Ca2Pd3Sn2 (R3m, no. 160) by HSE06 => calculated band gap 0.00 eV
Hf2S2SeTe (P3m1, no. 156) by rev-vdW-DF2 => lowest q = 0 optical phonon frequency ν_opt (minus sign if imaginary) 24.87 cm⁻¹
Cu2ZnSnSe2S2 (Pmn21, no. 31) by PBEsol => bulk modulus K 72 GPa
Bi4Se4ICl3 (Cm, no. 8) by rVV10 => hole effective mass (harmonic mean over directions) 0.884 m_0, VRH shear modulus G 12.41 GPa, polycrystalline Young's modulus (Hill) 31.85 GPa, highest zone-center phonon frequency of the computed cell 193.7 cm⁻¹, mixing energy relative to BiSeI and BiSeCl in the P63mc structure 5.104 meV atom⁻¹, νH 0.284
In2BiSbS2 (Cm, no. 8), -2% uniaxial strain along [010] by r²SCAN+rVV10 => calculated Eg (direct) 1.110 eV
Rb2LuScS4 (P2/m, no. 10) by DD-RSH-CAM+SOC => calculated band gap 3.67 eV
CuGaS2 (R-3m, no. 166) by PBEsol => V/N 18.9 Å³ per atom; vs lab value: CuGaS2 (I-42d): volume 18.72 Å³/atom (diffraction)
ScPO3 (R3m, no. 160) by r²SCAN+D3(BJ)-ATM => ε(0) 8.6
CoV (Pm-3m) by vdW-DF2 => ΔHf -0.11 eV atom⁻¹
HfNbTi2N4 (Cmmm, no. 65) by HSE06 (remark: doubtful: it includes the strain energy of another functional's geometry) => ΔHf -1.60 eV atom⁻¹
NbNiCuAl (P63mc, no. 186), on the lattice of ZrNiCuAl by HSE06 => calculated band gap 0.00 eV
NiAuCu2 (R3m) by r²SCAN+rVV10 => ΔHf 0.14 eV atom⁻¹
HfSn3O8 (Pmmm, no. 47) by evGW@r²SCAN => calculated band gap 4.08 eV
wurtzite InN (P63mc, no. 186), +1.5% uniaxial strain along [1-100] by r2SCAN (remark: doubtful: the gap is so narrow that the bands may be crossed or inverted) => calculated band gap 0.04 eV; vs lab value: unstrained InN (P63mc): band gap 0.68 eV (300 K, direct)
Ti3Cu (Fm-3m, no. 225), on the lattice of Ti3Ir by HSE06 (remark: doubtful: the cells may be in different spin or electronic states, so their differences needn't come from the stated change) => net spin moment 1.25 Bohr magnetons per atom
Ba2Cd2Au4ZnCu (C222, no. 21), on the lattice of Ba2Cd2Au4ZnAg by PBEsol => lowest q = 0 optical phonon frequency ν_opt (minus sign if imaginary) 16.49 cm⁻¹
MgAg2Sn (P4/mmm, no. 123) by PBEsol => electronic density of states near the Fermi level (within about 0.2 eV) 0.298 states/eV per atom, VRH shear modulus G 24.36 GPa, polycrystalline Young's modulus (Hill) 66.36 GPa, C11 116.5 GPa, C12 55.18 GPa, C13 67.17 GPa
CaSiF6 (Fm-3m, no. 225) by AM05 => bulk modulus K 65 GPa
ScGaAlN3 (I4mm, no. 107) by HSE06 => ΔHf -1.11 eV atom⁻¹
ordered Cd0.25Zn0.75Te (P-4m2, no. 115), +0.8% biaxial strain in the (001) plane by LDA => V/N 29.5 Å³ per atom
TiMoGeC3 (P3m1, no. 156), on the lattice of TiMoSiC3 by r2SCAN (remark: without LO-TO splitting) => highest optical phonon frequency at Γ 814 cm⁻¹
Pb4CGe3 (P3m1, no. 156) by HSE06 => bulk modulus K 22 GPa
V2GaC MAX phase by r²SCAN+SOC => V/N 11.8 Å³ per atom
Zn2HgPI3 (Pm, no. 6) by LDA => calculated Eg (direct) 1.357 eV